First-principles data

rigid-ion Morse (force field) run on monoclinic Zn2Ge3O8 (C2/m, monoclinic) finished: volume = 10.4 Å³ per atom [measured: Zn2Ge3O8 (P4332): volume 10.65 Å³/atom (diffraction)]